Measurements on unstrained HgO (Pnma) find a volume of 16.07 Å³/atom (diffraction). PBEsol+D3(BJ) gives orthorhombic mercury monoxide ((001)-plane biaxial strain: +2%) (remark: doubtful: it relaxed to a cell whose proportions differ from the given one's by over 8%) a volume per atom of 14.5 Å³/atom.
r2SCAN gives CSi5 (Imm2) a volume per atom of 16.3 Å³/atom.
AM05 gives Zr2RuZn (P4/mmm) a volume per atom of 17.3 Å³/atom.
SevenNet-0 (machine-learned potential) gives Ba3MgO (No. 221) ((001)-plane biaxial strain: -1%) a volume per atom of 35.7 Å³/atom.
optPBE-vdW gives COTe (R3m) a volume per atom of 28.6 Å³/atom.
r2SCAN predicts that Ga3AlN2Sb2 (No. 35) has a volume per atom of 18.6 Å³/atom.
In the lab, unstrained SiC (R3m) shows a volume of 10.33 Å³/atom (diffraction). MEAM (force field) predicts that 4H-carborundum ((11-20)-plane biaxial strain: -0.5%) has a volume per atom of 10.3 Å³/atom.
r2SCAN gives HfFe4Au (F-43m) a volume per atom of 14.0 Å³/atom.
PET-MAD-S 1.6 (machine-learned potential) predicts that MgPbSn2Te4 (No. 10) ((001)-plane biaxial strain: +1.5%) has a volume per atom of 32.2 Å³/atom.
HISS predicts that Ge2C (No. 119) has a volume per atom of 14.7 Å³/atom.
MS1 predicts that Cu2Ga2STe3 (C2) has a volume per atom of 24.8 Å³/atom.
PBEsol gives V2Co3Al (No. 123) a volume per atom of 11.6 Å³/atom.
LAK gives TiPd2 (No. 139) (+1% uniaxial strain parallel to [100]) a volume per atom of 16.1 Å³/atom.
PBEsol+D3 gives KLi2As (No. 59) a volume per atom of 22.0 Å³/atom.
MACE-MPA-0 (machine-learned potential) predicts that CaCdSi (No. 63) (remark: doubtful: it relaxed to a cell whose proportions differ from the given one's by over 8%) has a volume per atom of 22.7 Å³/atom.
PET-OMAD-S (machine-learned potential) predicts that Ru2As3Bi (No. 6) has a volume per atom of 18.4 Å³/atom.
PET-MAD-S 1.6 (machine-learned potential) gives CaAuMgSi2 (No. 119) a volume per atom of 19.4 Å³/atom.
MACE-MPA-0 (machine-learned potential) predicts that TaSi2C3 (P3m1) (+1% uniaxial strain along [0001]) has a volume per atom of 11.9 Å³/atom.
HSE06 gives SrAu2GaSn (No. 119) a volume per atom of 23.6 Å³/atom.
r2SCAN gives InAlS2 (I4/mcm) a volume per atom of 22.8 Å³/atom.
r2SCAN predicts that Mg3Cd2HgS6 (No. 156) has a volume per atom of 24.1 Å³/atom.
MACE-MPA-0 (machine-learned potential) predicts that Mg3Cd3Se2Te4 (No. 156) has a volume per atom of 33.2 Å³/atom.
As measured, unstrained NiGe (Pnma) has a volume of 13.40 Å³/atom (diffraction). PET-MAD-S 1.6 (machine-learned potential) predicts that nickel monogermanide (No. 129) ((110)-plane biaxial strain: -1.5%) has a volume per atom of 12.8 Å³/atom.
PBEsol gives In2GaP3 (I-4m2) (at 8 GPa) a volume per atom of 21.5 Å³/atom.